DFT results

PET-OMat-S (machine-learned potential) run on N6Nb5V (space group P-62m) finished: Voigt–Reuss–Hill shear modulus = 169.1 GPa, isotropic Young's modulus in the Voigt–Reuss–Hill (VRH) scheme = 431.7 GPa, elastic tensor component C11 = 535.9 GPa, elastic tensor component C12 = 226.1 GPa, elastic tensor component C13 = 192.6 GPa, elastic tensor component C33 = 605.8 GPa
CHGNet 0.3.0 (machine-learned potential) run on AlCaGa3O7 (space group P1), uniaxial strain ε = +2% along [010] finished: softest optical mode frequency at q = 0 (negative if unstable) = 77.51 cm-1
r²SCAN run on Al2As3In (space group Imm2), under an applied pressure of 4 GPa finished: unit cell dimension a = 4.037 angstrom, lattice parameter b = 12.12 angstrom, unit cell dimension c = 5.719 angstrom, ρ_calc = 4.671 g/cc, mean NN distance = 2.439 angstrom, shortest As–X distance (X in the first shell) = 2.409 angstrom
GGA-PBEsol run on I4InNa2Tl (space group P2/m) (remark: doubtful) finished: effective mass of electrons = 0.31 m_e
HSE run on MoNi2 (space group P6/mmm) finished: softest optical mode frequency at q = 0 (negative if unstable) = 75.72 cm-1
PBEsol+D3(BJ) run on BN2Na2Rb (space group I4/mmm) finished: volume = 15.0 Å3/atom
LDA run on AuY4Zn (space group P4/mmm) finished: DOS within ~0.2 eV of EF = 1.499 states/eV per atom
optPBE-vdW run on Hf2Mn3Ir (space group R-3m), -2% biaxial strain in the (11-20) plane (remark: not the ground state) finished: magnetization M = 0.72 μ_B/atom
optB88-vdW run on Mg2PbSiSb4 (space group I-4), +0.8% biaxial strain in the (001) plane finished: volume = 34.1 Å3/atom
HSE run on BaScGeF (space group P4/nmm) (remark: without LO-TO splitting) finished: highest phonon wavenumber at q = 0 (without LO–TO splitting) = 254 cm-1
r²SCAN run on ilmenite NiO3Ti (space group R-3), uniaxial strain ε = -0.5% along [0001] (remark: not the ground state) finished: volume = 10.0 Å3/atom; vs experiment: unstrained NiO3Ti (R-3): volume = 10.08 Å³/atom (diffraction)
r²SCAN run on Br6MoNa2 (space group R-3) (remark: doubtful: it includes the strain energy of another functional's geometry) finished: E_form = -1.29 eV/atom
SevenNet-l3i5 (machine-learned potential) run on N3NbWZr (space group P-3m1) finished: E_form = -0.96 eV/atom
r²SCAN run on AlAs2BaO8 (space group P-3m1) finished: ρ_calc = 4.136 g/cc, mean NN distance = 1.791 angstrom, unit cell dimension a = 5.310 angstrom, unit cell dimension c = 7.268 angstrom, average As-site bond length (4 nearest neighbors) = 1.675 angstrom
rSCAN run on AuPd2 (space group Immm) finished: DOS within ~0.2 eV of EF = 1.376 states/eV per atom, mean Fermi velocity ⟨vF⟩ = 2.794 10⁵ m/s
HSE run on WRuAl2 (space group Ama2) finished: calculated band gap = 0.00 eV
MACE-MPA-0 (machine-learned potential) run on TaS (space group P63/mmc) finished: softest optical mode frequency at q = 0 (negative if unstable) = 109.2 cm-1
r²SCAN run on NVW (space group P3m1) finished: E_form = -0.49 eV/atom
HISS run on β-SiZr, uniaxial strain ε = +2.4% along [010] finished: DOS within ~0.2 eV of EF = 0.209 states/eV per atom, mean Fermi velocity ⟨vF⟩ = 6.314 10⁵ m/s, strain energy = 10.29 meV per atom, stress along the uniaxial loading direction (positive for tension) = 7.734 GPa
HSE run on MnPt2Sc (space group I4/mmm) finished: volume = 16.3 Å3/atom
PET-OMat-S (machine-learned potential) run on Hg2Cd2SeTe3 (space group Amm2) finished: volume = 35.1 Å3/atom
GGA-PBEsol run on As3Cd2KZn2 (space group R-3m) (remark: without LO-TO splitting) finished: highest phonon wavenumber at q = 0 (without LO–TO splitting) = 209 cm-1
r²SCAN run on In2Rh2Sn (space group P-3m1) finished: ab-plane electron-phonon resistivity at 300 K = 9.809 μΩ-cm, phonon-induced electrical resistivity in the c direction at 300 K = 15.17 μΩ-cm, total EPC strength λ = 0.263, 300 K electron mean free path = 11.82 nm
HSE run on AsMo3 (space group Pm-3n) (remark: without LO-TO splitting) finished: highest phonon wavenumber at q = 0 (without LO–TO splitting) = 281 cm-1
HISS run on AgCdLiO2 (space group C2/m), lattice fixed to that of NaLiCdO2 finished: calculated band gap = 2.00 eV
DD-PBE0 run on BaN2Zr (space group P4/nmm), under an applied pressure of 12 GPa finished: calculated smallest valence-to-conduction band gap at the same k-point = 1.880 eV; vs experiment: BaN2Zr (P4/nmm) at ambient pressure: smallest direct gap = 1.99 eV (298 K, diffuse reflectance)
SevenNet-l3i5 (machine-learned potential) run on Sr2LaNbO6 (space group I4/m) finished: energy difference ΔE with respect to the R-3 phase = 29.32 meV per atom
SevenNet-l3i5 (machine-learned potential) run on MgScIrRh (space group F-43m) finished: volume = 16.1 Å3/atom
MACE-MPA-0 (machine-learned potential) run on CsLiMgO2 (space group C2/m) finished: volume = 16.1 Å3/atom
HSE run on TiP-type AsZr (space group P63/mmc), shear strain of +1.8% between the [11-20] and [0001] directions finished: calculated band gap = 0.00 eV; vs experiment: unstrained AsZr (P63/mmc): band gap = 0 eV (metallic, no gap)
rSCAN run on Al2GaP3 (space group Immm) (remark: doubtful: it includes the strain energy of another functional's geometry) finished: E_form = -0.27 eV/atom
r²SCAN run on CaMgSSe (space group Amm2), -3.6% [010] uniaxial strain, lateral dimensions fixed finished: softest optical mode frequency at q = 0 (negative if unstable) = -119.4 cm-1